[GW (G₀W₀@r²SCAN)] orthorhombic ordered AlP0.25As0.75 (space group Pmm2, orthorhombic): calculated direct band gap = 2.230 eV
[hybrid DFT (HSE06)] wurtzite cadmium sulfide (space group P6_3mc, hexagonal), +2% [0001] uniaxial strain, lateral dimensions fixed: calculated direct band gap = 2.122 eV; vs measured: unstrained CdS (P63mc): band gap 2.42 eV
[r²SCAN+D3(BJ)] SrCaBi4O8 (space group Cm): calculated direct band gap = 3.233 eV
[DFT (r2SCAN)] tetragonal NaCuGaBO4 (space group I-4, tetragonal), in the unit cell of CuAgGaBO4: calculated direct band gap = 0.885 eV
[hybrid DFT (HSE06)] Ag2Al2STeSe2 (space group C2): calculated direct band gap = 2.318 eV
[hybrid DFT (HSE06)] rhombohedral Ga7P2As3Sb2 (space group R3m, rhombohedral): calculated direct band gap = 0.335 eV
[optB86b-vdW] monoclinic Lu2Se3 (lutetium(III) selenide) (space group C2/c, monoclinic): calculated direct band gap = 1.349 eV
[hybrid DFT (HSE06)] rhombohedral ordered In0.6Ga0.2Al0.2N (space group R3m, rhombohedral), (10-10)-plane biaxial strain: -3%: calculated direct band gap = 1.353 eV, ΔE vs. the undeformed cell = 23.99 meV atom⁻¹, average in-plane stress (tensile positive) = -9.556 GPa
[DFT-LDA] orthorhombic Mg2HfO4 (space group Imma, orthorhombic): calculated direct band gap = 4.114 eV
[DFT (r2SCAN)] Mg2CdHg4S7 (space group R3m): calculated direct band gap = 0.533 eV
[GLLB-SC] sinoite (disilicon dinitride oxide), -1.5% [001] uniaxial strain, lateral dimensions fixed: calculated direct band gap = 8.306 eV
[rSCAN] RbTaAs2 (space group I-42d): calculated direct band gap = 0.673 eV
[WC] tetragonal KAlSiO4 (space group I-4, tetragonal): calculated direct band gap = 4.809 eV
[DFT (PBEsol)] tetragonal Na2HgSiSe4 (space group I-42m, tetragonal): calculated direct band gap = 1.157 eV
[vdW-DF2] cubic Ba2LuPO6 (space group Fm-3m, cubic), in the unit cell of Ba2LuSbO6: calculated direct band gap = 1.894 eV
[OFR2] NbSe2Br2 (space group C2/m): calculated direct band gap = 1.081 eV